Calculated properties

Calculations on orthorhombic MgGeN2 with HSE yield a largest principal value of the lattice thermal conductivity tensor at room temperature (HSE06, phonon BTE) of 69.63 W/mK. Calculations on Ca2LaTaO6 [Pc, no. 7] with HSE yield a largest principal value of the lattice thermal conductivity tensor at room temperature (HSE06, phonon BTE) of 1.68 W/mK. With HSE, we obtain for KNbSe2 [P63/mmc, no. 194] (temperature: 300) a largest principal value of the lattice thermal conductivity tensor at room temperature (HSE06, phonon BTE) of 10.39 W/mK, a directionally averaged lattice thermal conductivity κL of the isotopically pure crystal at room temperature from the HSE06 phonon BTE of 8.44 W/mK, a fractional four-phonon scattering rate Γ4/Γ_tot of heat-carrying phonons at room temperature from the HSE06 Boltzmann transport equation (BTE) of 7.7 %, a HSE06 BTE mean free path Λ50 at 50% thermal conductivity accumulation at room temperature of 23.6 nm, an a-axis lattice thermal conductivity at room temperature (BTE, HSE06) of 10.39 W/mK and a HSE06-BTE κl ∥ b at room temperature of 10.39 W/mK. Calculations on Sr4SnN4 [P21/c, no. 14] (temperature: 300) with HSE yield a largest principal value of the lattice thermal conductivity tensor at room temperature (HSE06, phonon BTE) of 2.53 W/mK, a directionally averaged lattice thermal conductivity κL of the isotopically pure crystal at room temperature from the HSE06 phonon BTE of 2.29 W/mK, a fractional four-phonon scattering rate Γ4/Γ_tot of heat-carrying phonons at room temperature from the HSE06 Boltzmann transport equation (BTE) of 5.3 %, a HSE06 BTE mean free path Λ50 at 50% thermal conductivity accumulation at room temperature of 36.7 nm, an a-axis lattice thermal conductivity at room temperature (BTE, HSE06) of 2.44 W/mK and a HSE06-BTE κl ∥ b at room temperature of 2.15 W/mK. Calculations on Ag2BeGeO4 [I-4] with HSE yield a largest principal value of the lattice thermal conductivity tensor at room temperature (HSE06, phonon BTE) of 2.41 W/mK. With HSE, we obtain for Ho4Zr3O12 [P-1, no. 2] a largest principal value of the lattice thermal conductivity tensor at room temperature (HSE06, phonon BTE) of 6.63 W/mK. With HSE, we obtain for CuHg2InSe4 [I-42m, no. 121] (temperature: 300) (remark: k-mesh untested) a largest principal value of the lattice thermal conductivity tensor at room temperature (HSE06, phonon BTE) of 1.63 W/mK, a directionally averaged lattice thermal conductivity κL of the isotopically pure crystal at room temperature from the HSE06 phonon BTE of 1.48 W/mK, an a-axis lattice thermal conductivity at room temperature (BTE, HSE06) of 1.63 W/mK, a HSE06-BTE κl ∥ b at room temperature of 1.63 W/mK and a lattice part of the thermal conductivity parallel to c at room temperature (Boltzmann transport theory, HSE06 hybrid DFT) of 1.17 W/mK. Calculations on LN-type ZnSnO3 (temperature: 300) with HSE yield a largest principal value of the lattice thermal conductivity tensor at room temperature (HSE06, phonon BTE) of 8.33 W/mK, a directionally averaged lattice thermal conductivity κL of the isotopically pure crystal at room temperature from the HSE06 phonon BTE of 7.78 W/mK, a fractional four-phonon scattering rate Γ4/Γ_tot of heat-carrying phonons at room temperature from the HSE06 Boltzmann transport equation (BTE) of 14.0 %, a HSE06 BTE mean free path Λ50 at 50% thermal conductivity accumulation at room temperature of 55.8 nm, an a-axis lattice thermal conductivity at room temperature (BTE, HSE06) of 7.37 W/mK and a HSE06-BTE κl ∥ b at room temperature of 7.37 W/mK. With HSE, we obtain for Sb2SiO5 [C2/c] a largest principal value of the lattice thermal conductivity tensor at room temperature (HSE06, phonon BTE) of 4.73 W/mK. Calculations on chalcopyrite CuGaS2 with HSE yield a largest principal value of the lattice thermal conductivity tensor at room temperature (HSE06, phonon BTE) of 10.18 W/mK. With HSE, we obtain for PtSiSb [Pbca, no. 61] (temperature: 300) (remark: k-mesh untested) a largest principal value of the lattice thermal conductivity tensor at room temperature (HSE06, phonon BTE) of 23.32 W/mK, a directionally averaged lattice thermal conductivity κL of the isotopically pure crystal at room temperature from the HSE06 phonon BTE of 18.70 W/mK, an a-axis lattice thermal conductivity at room temperature (BTE, HSE06) of 23.32 W/mK, a HSE06-BTE κl ∥ b at room temperature of 17.64 W/mK and a lattice part of the thermal conductivity parallel to c at room temperature (Boltzmann transport theory, HSE06 hybrid DFT) of 14.32 W/mK. With HSE, we obtain for cubic KZnF3 (temperature: 300) a largest principal value of the lattice thermal conductivity tensor at room temperature (HSE06, phonon BTE) of 2.96 W/mK, a directionally averaged lattice thermal conductivity κL of the isotopically pure crystal at room temperature from the HSE06 phonon BTE of 2.97 W/mK, a fractional four-phonon scattering rate Γ4/Γ_tot of heat-carrying phonons at room temperature from the HSE06 Boltzmann transport equation (BTE) of 26.1 %, a HSE06 BTE mean free path Λ50 at 50% thermal conductivity accumulation at room temperature of 2.9 nm, an a-axis lattice thermal conductivity at room temperature (BTE, HSE06) of 2.96 W/mK and a HSE06-BTE κl ∥ b at room temperature of 2.96 W/mK. When KZnF3 (Pm-3m) is measured, the thermal conductivity is 5.5 W/(m K) (295 K). Calculations on ErYAl2O6 [Pmc21, no. 26] with HSE yield a largest principal value of the lattice thermal conductivity tensor at room temperature (HSE06, phonon BTE) of 9.37 W/mK and a relative increase in HSE06 κph at room temperature with all elements monoisotopic of 0.68 %. With HSE06+D3, we obtain for InSbTe3 [R3m, no. 160] (temperature: 300) (remark: without scattering by electrons) a largest principal value of the lattice thermal conductivity tensor at room temperature (HSE06, phonon BTE) of 1.34 W/mK, a directionally averaged lattice thermal conductivity κL of the isotopically pure crystal at room temperature from the HSE06 phonon BTE of 1.07 W/mK, an a-axis lattice thermal conductivity at room temperature (BTE, HSE06) of 1.34 W/mK, a HSE06-BTE κl ∥ b at room temperature of 1.34 W/mK and a lattice part of the thermal conductivity parallel to c at room temperature (Boltzmann transport theory, HSE06 hybrid DFT) of 0.53 W/mK. Calculations on BiMg2MnO6 [P1, no. 1] (temperature: 300) with HSE (remark: without scattering by spins) yield a largest principal value of the lattice thermal conductivity tensor at room temperature (HSE06, phonon BTE) of 8.67 W/mK, a directionally averaged lattice thermal conductivity κL of the isotopically pure crystal at room temperature from the HSE06 phonon BTE of 7.57 W/mK, an a-axis lattice thermal conductivity at room temperature (BTE, HSE06) of 7.91 W/mK, a HSE06-BTE κl ∥ b at room temperature of 7.53 W/mK and a lattice part of the thermal conductivity parallel to c at room temperature (Boltzmann transport theory, HSE06 hybrid DFT) of 8.64 W/mK. Calculations on MgHgS2 [P-4m2, no. 115] (temperature: 300) with HSE yield a largest principal value of the lattice thermal conductivity tensor at room temperature (HSE06, phonon BTE) of 4.11 W/mK, a directionally averaged lattice thermal conductivity κL of the isotopically pure crystal at room temperature from the HSE06 phonon BTE of 3.54 W/mK, a fractional four-phonon scattering rate Γ4/Γ_tot of heat-carrying phonons at room temperature from the HSE06 Boltzmann transport equation (BTE) of 26.7 %, a HSE06 BTE mean free path Λ50 at 50% thermal conductivity accumulation at room temperature of 13.7 nm, an a-axis lattice thermal conductivity at room temperature (BTE, HSE06) of 4.11 W/mK and a HSE06-BTE κl ∥ b at room temperature of 4.11 W/mK. With HSE, we obtain for Sc2TiO5 [Cmc21] a largest principal value of the lattice thermal conductivity tensor at room temperature (HSE06, phonon BTE) of 9.91 W/mK. Calculations on chalcopyrite AgAlS2 (temperature: 300) with HSE yield a largest principal value of the lattice thermal conductivity tensor at room temperature (HSE06, phonon BTE) of 1.50 W/mK, a directionally averaged lattice thermal conductivity κL of the isotopically pure crystal at room temperature from the HSE06 phonon BTE of 1.46 W/mK, a fractional four-phonon scattering rate Γ4/Γ_tot of heat-carrying phonons at room temperature from the HSE06 Boltzmann transport equation (BTE) of 28.8 %, a HSE06 BTE mean free path Λ50 at 50% thermal conductivity accumulation at room temperature of 26.7 nm, an a-axis lattice thermal conductivity at room temperature (BTE, HSE06) of 1.50 W/mK and a HSE06-BTE κl ∥ b at room temperature of 1.50 W/mK. Calculations on Zn2Sn3O8 [C2/m] (temperature: 300) with HSE yield a largest principal value of the lattice thermal conductivity tensor at room temperature (HSE06, phonon BTE) of 24.35 W/mK, a directionally averaged lattice thermal conductivity κL of the isotopically pure crystal at room temperature from the HSE06 phonon BTE of 19.45 W/mK, a fractional four-phonon scattering rate Γ4/Γ_tot of heat-carrying phonons at room temperature from the HSE06 Boltzmann transport equation (BTE) of 4.7 %, a HSE06 BTE mean free path Λ50 at 50% thermal conductivity accumulation at room temperature of 158.7 nm, an a-axis lattice thermal conductivity at room temperature (BTE, HSE06) of 12.10 W/mK and a HSE06-BTE κl ∥ b at room temperature of 22.01 W/mK. Calculations on Cd2HfO4 [C2/m, no. 12] (temperature: 300) with HSE yield a largest principal value of the lattice thermal conductivity tensor at room temperature (HSE06, phonon BTE) of 9.77 W/mK, a directionally averaged lattice thermal conductivity κL of the isotopically pure crystal at room temperature from the HSE06 phonon BTE of 7.01 W/mK, a fractional four-phonon scattering rate Γ4/Γ_tot of heat-carrying phonons at room temperature from the HSE06 Boltzmann transport equation (BTE) of 12.5 %, a HSE06 BTE mean free path Λ50 at 50% thermal conductivity accumulation at room temperature of 22.3 nm, an a-axis lattice thermal conductivity at room temperature (BTE, HSE06) of 4.75 W/mK and a HSE06-BTE κl ∥ b at room temperature of 9.77 W/mK. With HSE, we obtain for chalcopyrite MgSnAs2 a largest principal value of the lattice thermal conductivity tensor at room temperature (HSE06, phonon BTE) of 14.56 W/mK. Calculations on CdZn3S4 [P-43m, no. 215] with HSE yield a largest principal value of the lattice thermal conductivity tensor at room temperature (HSE06, phonon BTE) of 16.43 W/mK. Calculations on In2AlP3 [I-4m2, no. 119] with HSE yield a largest principal value of the lattice thermal conductivity tensor at room temperature (HSE06, phonon BTE) of 40.34 W/mK. With HSE, we obtain for BaZn2O3 [Immm] (temperature: 300) a largest principal value of the lattice thermal conductivity tensor at room temperature (HSE06, phonon BTE) of 4.08 W/mK, a directionally averaged lattice thermal conductivity κL of the isotopically pure crystal at room temperature from the HSE06 phonon BTE of 3.87 W/mK, a fractional four-phonon scattering rate Γ4/Γ_tot of heat-carrying phonons at room temperature from the HSE06 Boltzmann transport equation (BTE) of 9.1 %, a HSE06 BTE mean free path Λ50 at 50% thermal conductivity accumulation at room temperature of 18.6 nm, an a-axis lattice thermal conductivity at room temperature (BTE, HSE06) of 4.08 W/mK and a HSE06-BTE κl ∥ b at room temperature of 3.70 W/mK. Calculations on TiGeO4 [Cmmm, no. 65] (temperature: 300) with HSE yield a largest principal value of the lattice thermal conductivity tensor at room temperature (HSE06, phonon BTE) of 26.87 W/mK, a directionally averaged lattice thermal conductivity κL of the isotopically pure crystal at room temperature from the HSE06 phonon BTE of 19.34 W/mK, a fractional four-phonon scattering rate Γ4/Γ_tot of heat-carrying phonons at room temperature from the HSE06 Boltzmann transport equation (BTE) of 6.8 %, a HSE06 BTE mean free path Λ50 at 50% thermal conductivity accumulation at room temperature of 25.2 nm, an a-axis lattice thermal conductivity at room temperature (BTE, HSE06) of 14.15 W/mK and a HSE06-BTE κl ∥ b at room temperature of 16.13 W/mK. With HSE06+D3, we obtain for CrOF [Pmmn, no. 59] (temperature: 300) (remark: without scattering by spins) a largest principal value of the lattice thermal conductivity tensor at room temperature (HSE06, phonon BTE) of 110.94 W/mK, a directionally averaged lattice thermal conductivity κL of the isotopically pure crystal at room temperature from the HSE06 phonon BTE of 58.59 W/mK, an a-axis lattice thermal conductivity at room temperature (BTE, HSE06) of 110.94 W/mK, a HSE06-BTE κl ∥ b at room temperature of 56.87 W/mK and a lattice part of the thermal conductivity parallel to c at room temperature (Boltzmann transport theory, HSE06 hybrid DFT) of 6.16 W/mK. With HSE, we obtain for Sc2SiTe [I41/amd, no. 141] (temperature: 300) (remark: without scattering by electrons; metallic, and in good metals electrons carry most of the heat; the lattice part leaves out scattering by electrons, so may be too high) a largest principal value of the lattice thermal conductivity tensor at room temperature (HSE06, phonon BTE) of 12.78 W/mK, a directionally averaged lattice thermal conductivity κL of the isotopically pure crystal at room temperature from the HSE06 phonon BTE of 11.00 W/mK, an a-axis lattice thermal conductivity at room temperature (BTE, HSE06) of 12.78 W/mK, a HSE06-BTE κl ∥ b at room temperature of 12.78 W/mK and a lattice part of the thermal conductivity parallel to c at room temperature (Boltzmann transport theory, HSE06 hybrid DFT) of 6.57 W/mK. Calculations on La2Sn2O7 pyrochlore with HSE yield a largest principal value of the lattice thermal conductivity tensor at room temperature (HSE06, phonon BTE) of 6.53 W/mK. Calculations on Tm6MnSn2S14 [P3] (temperature: 300) with HSE (remark: without scattering by spins) yield a largest principal value of the lattice thermal conductivity tensor at room temperature (HSE06, phonon BTE) of 1.09 W/mK, a directionally averaged lattice thermal conductivity κL of the isotopically pure crystal at room temperature from the HSE06 phonon BTE of 0.87 W/mK, an a-axis lattice thermal conductivity at room temperature (BTE, HSE06) of 0.75 W/mK, a HSE06-BTE κl ∥ b at room temperature of 0.75 W/mK and a lattice part of the thermal conductivity parallel to c at room temperature (Boltzmann transport theory, HSE06 hybrid DFT) of 1.09 W/mK. With HSE, we obtain for fluorite CeO2 (temperature: 300) a largest principal value of the lattice thermal conductivity tensor at room temperature (HSE06, phonon BTE) of 13.36 W/mK, a directionally averaged lattice thermal conductivity κL of the isotopically pure crystal at room temperature from the HSE06 phonon BTE of 13.38 W/mK, a fractional four-phonon scattering rate Γ4/Γ_tot of heat-carrying phonons at room temperature from the HSE06 Boltzmann transport equation (BTE) of 5.2 %, a HSE06 BTE mean free path Λ50 at 50% thermal conductivity accumulation at room temperature of 7.3 nm, an a-axis lattice thermal conductivity at room temperature (BTE, HSE06) of 13.36 W/mK and a HSE06-BTE κl ∥ b at room temperature of 13.36 W/mK. As measured, it has a thermal conductivity of 12 W/(m K) (300 K, technical insulator ceramic, not fully dense). Calculations on Mg3HgS4 [Pmn21, no. 31] (temperature: 300) with HSE yield a largest principal value of the lattice thermal conductivity tensor at room temperature (HSE06, phonon BTE) of 5.07 W/mK, a directionally averaged lattice thermal conductivity κL of the isotopically pure crystal at room temperature from the HSE06 phonon BTE of 4.80 W/mK, a fractional four-phonon scattering rate Γ4/Γ_tot of heat-carrying phonons at room temperature from the HSE06 Boltzmann transport equation (BTE) of 17.3 %, a HSE06 BTE mean free path Λ50 at 50% thermal conductivity accumulation at room temperature of 80.0 nm, an a-axis lattice thermal conductivity at room temperature (BTE, HSE06) of 5.07 W/mK and a HSE06-BTE κl ∥ b at room temperature of 4.06 W/mK. With HSE, we obtain for Mg2Si5N8 [Cc, no. 9] a largest principal value of the lattice thermal conductivity tensor at room temperature (HSE06, phonon BTE) of 13.51 W/mK and a relative increase in HSE06 κph at room temperature with all elements monoisotopic of 0.9 %.